pyrite-type MgTe2: calculated and measured properties

Lattice constant a
- calculated, DFT (PBE): 7.105 Å
- calculated, DFT (PBEsol): 7 Å
- calculated, DFT (r2SCAN): 7.079 Å
- experiment: 7.025 Å (diffraction)

Volume
- calculated, PET-OMat-S (machine-learned potential): 29.97 Å³/atom
- calculated, DFT (PBEsol): 28.58 Å³/atom
- calculated, DFT (PBE): 29.89 Å³/atom
- calculated, r²SCAN0: 29.25 Å³/atom
- calculated, PET-OMat-S+D3(BJ) (machine-learned potential): 28.36 Å³/atom
- calculated, rev-vdW-DF2: 29.35 Å³/atom
- calculated, DFT (LDA): 27.94 Å³/atom
- calculated, CHGNet 0.3.0 (machine-learned potential): 30.17 Å³/atom
- calculated, rSCAN: 29.61 Å³/atom
- calculated, hybrid DFT (HSE06): 29.28 Å³/atom
- calculated, LAK: 30.91 Å³/atom
- calculated, r²SCAN+rVV10: 29.13 Å³/atom
- calculated, DFT (r2SCAN): 29.63 Å³/atom
- calculated, rMS-RPBEl: 30.11 Å³/atom
- experiment: 28.89 Å³/atom (diffraction)